Task: estimate the DFT-r2SCAN result for PrGa₂ (space group P6/mmm).
Answer: volume 23 Å³/atom
In the lab, PrGa2 (P6/mmm) shows a volume of 22.83 Å³/atom (diffraction).